DFT results

monoclinic Ti6CN2 (space group C2/m) was studied in r²SCAN, where its bulk modulus equals 169 GPa.
monoclinic Sc5SnTe5 (space group C2/m) was studied in r2SCAN+rVV10, where its bulk modulus equals 57 GPa.
Within r2SCAN+U, inverse trirutile Cr2WO6 (space group P42/mnm) is found to have a bulk modulus of 233 GPa.
cubic ordered Cd0.75Zn0.25S (space group P-43m) was studied in r²SCAN, where its bulk modulus equals 64 GPa.
Within r²SCAN, monoclinic Cu2GeTe2Se (space group Cc) is found to have a bulk modulus of 58 GPa.
Within r²SCAN, rhombohedral Rh3Se8 (space group R-3) is found to have a bulk modulus of 87 GPa.
Within r2SCAN+rVV10, monoclinic BiInTe (space group P21/m) is found to have a bulk modulus of 25 GPa.
Within r²SCAN, rhombohedral ordered Mg0.8Zn0.2Se (space group R3m) is found to have a bulk modulus of 52 GPa.
Within r2SCAN+rVV10, trigonal K2PdC2 (space group P-3m1) is found to have a bulk modulus of 40 GPa.
monoclinic W3Al4Ge2 (space group C2) was studied in r²SCAN, where its bulk modulus equals 183 GPa.
orthorhombic Co3Ga2Ge (space group Cmmm) was studied in r²SCAN, where its bulk modulus equals 186 GPa.
Within r2SCAN+rVV10, orthorhombic Cs2CdTe2 (space group Ibam) is found to have a bulk modulus of 17 GPa.
Within r2SCAN+D4, monoclinic bismuth disulfide (space group C2/m) is found to have a bulk modulus of 35 GPa. In experiments on BiS2 (C2/m), the bulk modulus is 35.5 GPa (monoclinic high-pressure phase, powder XRD in diamond anvil cell).
tetragonal MgHg2 (space group I4/mmm) was studied in GGA-PBEsol, where its bulk modulus equals 55 GPa.
HfSe3 (space group P21/m) was studied in r2SCAN+rVV10, where its bulk modulus equals 39 GPa.
cubic Ag3Sn2Ge3P6 (space group I-43m) was studied in r2SCAN+rVV10, where its bulk modulus equals 74 GPa.